Q: What does WC give for tetragonal Ba2InO3F (space group P4/nmm)?
A: The V/N is 17.2 Å3/atom.

Q: What does PBEsol give for orthorhombic Rb2PtSe2 (space group Immm) ((100) in-plane biaxial strain of +3.6%)?
A: The V/N is 30.4 Å3/atom.

Task: estimate the PBEsol result for tetragonal Fe4Pd6ZnAg (space group I4/mmm).
Answer: V/N 13.7 Å3/atom

Task: estimate the r2SCAN result for Ba4ZnCuO6 (space group C2/m).
Answer: V/N 17.4 Å3/atom

Q: What does MACE-MPA-0 (machine-learned potential) give for cubic Ba2AuAs (space group Fm-3m)?
A: The V/N is 33.0 Å3/atom.

Q: What does PBEsol give for orthorhombic Ca2PdGe (space group Amm2)?
A: The V/N is 24.4 Å3/atom.

Q: What does OFR2 give for tetragonal NiSi2 (space group P4/mmm)?
A: The V/N is 13.0 Å3/atom.
Measurements on NiSi2 (Fm-3m) find a volume of 13.17 Å³/atom (diffraction).

Task: estimate the r2SCAN result for tetragonal InGaAsP (space group P-4m2) (+1.5% [001] uniaxial strain).
Answer: V/N 24.3 Å3/atom

Task: estimate the LDA result for monoclinic Ca2Ta2O7 (space group C2/m).
Answer: V/N 15.4 Å3/atom
In experiments on Ca2Ta2O7 (Fd-3m), the volume is 12.67 Å³/atom (diffraction).

Q: What does LDA give for Au2GaAlSe4 (space group I-42m)?
A: The V/N is 23.5 Å3/atom.

Q: What does PET-MAD-S 1.6 (machine-learned potential) give for trigonal GaAl2BSb4 (space group P3m1)?
A: The V/N is 26.4 Å3/atom.

Task: estimate the r2SCAN+D3(BJ)-ATM+SOC result for monoclinic Bi2Se3 (space group C2/m).
Answer: V/N 29.0 Å3/atom
In experiments on Bi2Se3 (R-3m), the volume is 28.38 Å³/atom (diffraction).

Task: estimate the r2SCAN result for cubic LiHfRhSn (space group F-43m).
Answer: V/N 16.4 Å3/atom

Q: What does r2SCAN give for monoclinic Ga3SiCN3 (space group Pm)?
A: The V/N is 11.0 Å3/atom.

Q: What does PBEsol+D3(BJ) give for trigonal CuAsS (space group P-3m1) ((10-10) in-plane biaxial strain of -2.4%)?
A: The V/N is 18.0 Å3/atom.
Measurements on unstrained CuAsS (Pnma) find a volume of 19.35 Å³/atom (298 K, diffraction).

Task: estimate the AM05 result for tetragonal HgIn2Se4 (space group P-42m).
Answer: V/N 29.1 Å3/atom
Experimentally, HgIn2Se4 (I-4) has a volume of 28.00 Å³/atom (diffraction).